DFT results

We ran r²SCAN on a substitutional antimony impurity at the tellurium site (Sb_{Te}) in Y4GeBi2Te (P2/m) (substituted fraction x = 1/4) and found that its unit cell dimension a is 7.591 angstrom, its lattice parameter b is 4.358 angstrom, its cell length c is 7.580 angstrom, its average bond length at the dopant site (6 nearest neighbors) is 3.067 angstrom and its atomic volume change ΔΩ/Ω0 is 0.081 %.

We ran r²SCAN on MoPt7 (I4/mmm) and found that its unit cell dimension a is 3.933 angstrom and its cell length c is 15.79 angstrom.

We ran r²SCAN on a substitutional selenium impurity at the oxygen site (Se_{O}) (4-fold site) in post-perovskite calcium iridate (substituted fraction x = 1/18) and found that its unit cell dimension a is 3.183 angstrom, its lattice parameter b is 9.998 angstrom, its cell length c is 7.512 angstrom, its average bond length at the dopant site (2 nearest neighbors) is 2.247 angstrom and its atomic volume change ΔΩ/Ω0 is 6.170 %.

When a substitutional selenium impurity at the antimony site (Se_{Sb}) (next to 4 Ga) in AlGa3PSb3 (Amm2) (substituted fraction x = 1/12) is calculated with r²SCAN, the unit cell dimension a is 4.185 angstrom, the lattice parameter b is 8.549 angstrom, the cell length c is 11.81 angstrom, the average bond length at the dopant site (4 nearest neighbors) is 2.566 angstrom and the atomic volume change ΔΩ/Ω0 is -0.755 %.

We ran PBEsol on Ni4Pd (C2/m) and found that its unit cell dimension a is 8.342 angstrom, its lattice parameter b is 2.552 angstrom, its cell length c is 6.164 angstrom, its density is 10.02 g/cm^3, its mean nearest-neighbour distance is 2.441 angstrom and its β (conventional cell) is 120.5 deg.

When NiCo3 (I4/mmm) is calculated with r²SCAN, the unit cell dimension a is 3.514 angstrom and the cell length c is 6.924 angstrom.

We ran PBEsol on La2RhCo3As4 (C222) and found that its unit cell dimension a is 5.898 angstrom, its lattice parameter b is 5.909 angstrom and its cell length c is 9.497 angstrom.

When S substituting for Ge in antifluorite Mg2Ge (Fm-3m) (1 in 16) is calculated with r²SCAN, the unit cell dimension a is 6.359 angstrom, the average bond length at the dopant site (8 nearest neighbors) is 2.846 angstrom and the atomic volume change ΔΩ/Ω0 is -0.375 %.

We ran r²SCAN on a substitutional hafnium impurity at the niobium site (Hf_{Nb}) in MoNb (Pm-3m) (6.25% Hf substitution) and found that its unit cell dimension a is 3.224 angstrom, its average bond length at the dopant site (8 nearest neighbors) is 2.825 angstrom and its atomic volume change ΔΩ/Ω0 is 0.409 %.

We ran r²SCAN on a substitutional oxygen impurity at the phosphorus site (O_{P}) in In4NPAs2 (Pm) (substituted fraction x = 1/4) and found that its unit cell dimension a is 6.622 angstrom, its lattice parameter b is 4.051 angstrom, its cell length c is 7.003 angstrom, its average bond length at the dopant site (4 nearest neighbors) is 2.289 angstrom and its atomic volume change ΔΩ/Ω0 is -2.455 %.

We ran r²SCAN on Au2Rb4O (P-1) and found that its unit cell dimension a is 4.386 angstrom, its lattice parameter b is 6.799 angstrom and its cell length c is 8.713 angstrom.

When ScTeSe4 (C2/m) is calculated with r2SCAN+D3(BJ), the unit cell dimension a is 12.06 angstrom, the lattice parameter b is 3.816 angstrom, the cell length c is 6.753 angstrom, the density is 5.252 g/cm^3, the mean nearest-neighbour distance is 2.706 angstrom and the β (conventional cell) is 96.53 deg.

We ran r²SCAN on Zn2Ag2Ca (I4/mmm) and found that its unit cell dimension a is 4.170 angstrom, its cell length c is 23.18 angstrom, its density is 6.370 g/cm^3, its mean nearest-neighbour distance is 2.718 angstrom and its minimum nearest-neighbour distance is 2.548 angstrom.

When AlPt3 (P4/mbm) is calculated with r²SCAN, the unit cell dimension a is 5.473 angstrom and the cell length c is 7.875 angstrom. Measurements on it find a = 5.465, c = 7.804 Å (GaPt3 type, powder XRD with LaB6 standard).

We ran r²SCAN on Si substituting for C (next to 3 Hf and 3 Zr) in Hf3ZrC2N2 (R3m) (1 in 8) and found that its unit cell dimension a is 3.286 angstrom, its cell length c is 32.24 angstrom, its average bond length at the dopant site (6 nearest neighbors) is 2.444 angstrom and its atomic volume change ΔΩ/Ω0 is 3.081 %.

We ran r²SCAN on Ga4InPAs4 (Imm2) and found that its unit cell dimension a is 4.033 angstrom, its lattice parameter b is 4.033 angstrom, its cell length c is 28.64 angstrom, its density is 5.165 g/cm^3, its mean nearest-neighbour distance is 2.454 angstrom and its minimum nearest-neighbour distance is 2.404 angstrom.